Simulation summary

compound	symmetry	case	method	remark	result	experiment
cubic double perovskite NbAlSr2O6	-	uniaxial [111] strain of +2.4%	r²SCAN	-	calculated band gap 3.40 eV	-
Co2BiF9	P321	-	MS0	doubtful: it includes the strain energy of another functional's geometry	energy of formation -1.95 eV/atom	-
InAuAg2	P4/mmm	-	HSE06	-	density of states within about 0.2 eV of the Fermi level 0.239 states/eV per atom; mean Fermi velocity 14.42 10⁵ m/s	-
GaAuSc	P-6m2	-	TM	-	density of states within about 0.2 eV of the Fermi level 0.612 states/eV per atom; mean Fermi velocity 4.700 10⁵ m/s	-
C2H7N3O2	P-1	under 4 GPa	HSEsol	-	calculated band gap 4.90 eV	-
C18H16N2O4	P-1	under 3 GPa	rVV10	doubtful	mean electron mass 2.55 m_e	-
ordered Ba0.5Ca1.5ZnNAs	Pm	-	PBEsol	-	energy of formation -0.89 eV/atom	-
ordered Cd0.5Zn0.5Se0.75Te0.25	C2	biaxially strained by -0.5% in the (001) plane	PBEsol	-	hole mass (harmonic mean over directions) 0.172 m_e; energy relative to the unstrained cell 0.385 meV/atom; mean in-plane stress, positive in tension -0.369 GPa	-
HgZn3S3Te	R3m	-	PET-OMat-S (machine-learned potential)	-	bulk modulus 54 GPa	-
Ba3GeO5	P-43m	-	rigid-ion Morse (force field)	-	volume 19.9 Å³/atom	-
C5H8BrIN2OTe	P-1	-	rVV10	doubtful	mean electron mass 3.93 m_e	-
Li3PO4	Pnma	biaxially strained by +1% in the (010) plane	PBEsol	-	volume 9.9 Å³/atom	unstrained Li3PO4 (Pnma): volume = 9.93 Å³/atom (diffraction)
VMoW2Te8	P3m1	biaxially strained by -0.75% in the (0001) plane	HSE06	-	calculated band gap 0.57 eV	-
A15 V3Sn	Pm-3n	-	LDA	-	volume 14.4 Å³/atom	volume = 15.44 Å³/atom (diffraction)
SnBa2Te3	C2/c	under 4.5 GPa	LDA	-	calculated smallest direct gap 1.207 eV	-
FeNaCs2F6	Fm-3m	-	HLE17	-	largest spin moment on one atom 4.180 μB	-